Calculations on LiMnVO4F (P-1, No. 2) with r²SCAN+U yield a formation energy of -2.43 eV per atom.

With DFT (r2SCAN), we obtain for MgNi3B2 (P6422, No. 181) a formation energy of -0.39 eV per atom.

Calculations on Cu3FeS8 (P2/m) with DFT (PBE) yield a formation energy of -0.19 eV per atom.

Calculations on ScRhP (P-62m, No. 189) with DFT (PBE) yield a formation energy of -1.30 eV per atom.

With DFT (r2SCAN), we obtain for La2GeAs (Cmcm) a formation energy of -1.37 eV per atom.

With r²SCAN+rVV10, we obtain for Rb2HgSe2 (Ibam, No. 72) a formation energy of -0.99 eV per atom.

With DFT (PBE), we obtain for MoReAlGe3 (P4/nmm) a formation energy of -0.16 eV per atom.

With r²SCAN+U, we obtain for MoClF2 (I41/amd, No. 141) a formation energy of -2.27 eV per atom.

Calculations on LiMg4GaO6 (Fmmm) with hybrid DFT (HSE06) yield a formation energy of -2.55 eV per atom.

With r²SCAN+rVV10, we obtain for ScAuSi (F-43m) a formation energy of -0.73 eV per atom.

Calculations on ordered AgTe0.5S1.5 (Cc, No. 9) with DFT (PBE) yield a formation energy of -0.04 eV per atom.

Calculations on Zr2CuIn5 (I4/mmm, No. 139) with DFT (PBE) yield a formation energy of -0.20 eV per atom.

With DFT (r2SCAN), we obtain for Ti3Fe17 (I4/mcm, No. 140) a formation energy of 0.21 eV per atom.

With r²SCAN+rVV10, we obtain for Pb3C12ClF5 (P1, No. 1) a formation energy of -1.00 eV per atom.

With DFT (r2SCAN), we obtain for PrMg2PdSn (I4/mmm) a formation energy of -0.70 eV per atom.

With r²SCAN+rVV10, we obtain for PbEuS2 (P4/mmm, No. 123) a formation energy of -1.58 eV per atom.

Calculations on La3NiO6 (C2/m, No. 12) with r²SCAN+U yield a formation energy of -2.99 eV per atom.

Calculations on La8PbC (P-31m, No. 162) with DFT (r2SCAN) yield a formation energy of -0.15 eV per atom.

Calculations on Mn3FeN (Pm-3m, No. 221) with DFT (r2SCAN) yield a formation energy of -0.25 eV per atom.

With DFT (r2SCAN), we obtain for CuNb2S4 (R3m, No. 160) a formation energy of -1.09 eV per atom.

With DFT (r2SCAN), we obtain for ZnPH (Pmn21, No. 31) a formation energy of -0.14 eV per atom.

With r²SCANh, we obtain for FrInSe2 (C2/c) a formation energy of -1.12 eV per atom.

Calculations on SrMgP2Se6 (P-31c) with HSEsol yield a formation energy of -0.86 eV per atom.

With DFT (r2SCAN), we obtain for Zr2FeH5 (Cmcm, No. 63) a formation energy of -0.43 eV per atom.

With DFT (r2SCAN), we obtain for Li3ScBi2 (P-3m1, No. 164) a formation energy of -0.69 eV per atom.

Calculations on CsMn4P3 (P4/mmm, No. 123) with r²SCAN+rVV10 yield a formation energy of -0.66 eV per atom.

With DFT (PBE), we obtain for BaAu2Be2 (I4/mmm) a formation energy of -0.29 eV per atom.

With r²SCAN+rVV10, we obtain for yttrium antimonide (R-3m, No. 166) a formation energy of -1.35 eV per atom. Experimentally, YSb (Fm-3m) has a formation enthalpy of -249.3 kJ/mol (powder, high-temperature direct synthesis calorimetry).

Calculations on LiRuO3 (R-3, No. 148) with DFT (r2SCAN) yield a formation energy of -1.46 eV per atom.

With r²SCAN+rVV10, we obtain for NiAs-type cobalt(II) selenide (P63/mmc, No. 194) a formation energy of -0.24 eV per atom. Measurements on it find a formation enthalpy of -14.6 kcal/mol, or -0.317 eV/atom (298 K).

Calculations on AgRuF7 (C2/c, No. 15) with DFT (r2SCAN) yield a formation energy of -1.75 eV per atom.

With r²SCAN+rVV10, we obtain for Mn5Ni6P6 (I4/mmm) a formation energy of -0.59 eV per atom.